Calculated properties

When TlAsP2S6 (P21) is calculated with DFT-PBEsol, the cell volume per atom is 23.5 Å^3/atom.
When Si$_{13}$C (Imm2, no. 44) (at 15 GPa) is calculated with MEAM (force field), the cell volume per atom is 16.6 Å^3/atom.
When Au3PSSe3 (Cm) is calculated with DFT-HSE06 (remark: doubtful: it relaxed to a cell whose proportions differ from the given one's by over 8%), the cell volume per atom is 24.4 Å^3/atom.
When PtRuBaO$_{6}$ (P-31m, no. 162) is calculated with SevenNet-l3i5 (machine-learned potential), the cell volume per atom is 15.4 Å^3/atom.
When C$_{2}$H$_{6}$Hg (P2$_{1}$/c, no. 14) is calculated with PET-OMat-S+D3(BJ) (machine-learned potential), the cell volume per atom is 10.6 Å^3/atom.
We ran HSE06+D3 on CSe$_{2}$ (Pnma, no. 62) and found that its cell volume per atom is 33.5 Å^3/atom.
We ran DFT-PBEsol on In$_{5}$C$_{3}$N (P6$_{3}$mc, no. 186) (-0.75% biaxial strain in the (10-10) plane) and found that its cell volume per atom is 16.4 Å^3/atom.
We ran DFT-PBEsol on Ruddlesden-Popper Ba2SnO4 (I4/mmm) (+1% uniaxial strain along [110]) and found that its cell volume per atom is 16.3 Å^3/atom. Measurements on unstrained Ba2SnO4 (I4/mmm) find a volume of 16.17 Å³/atom (diffraction).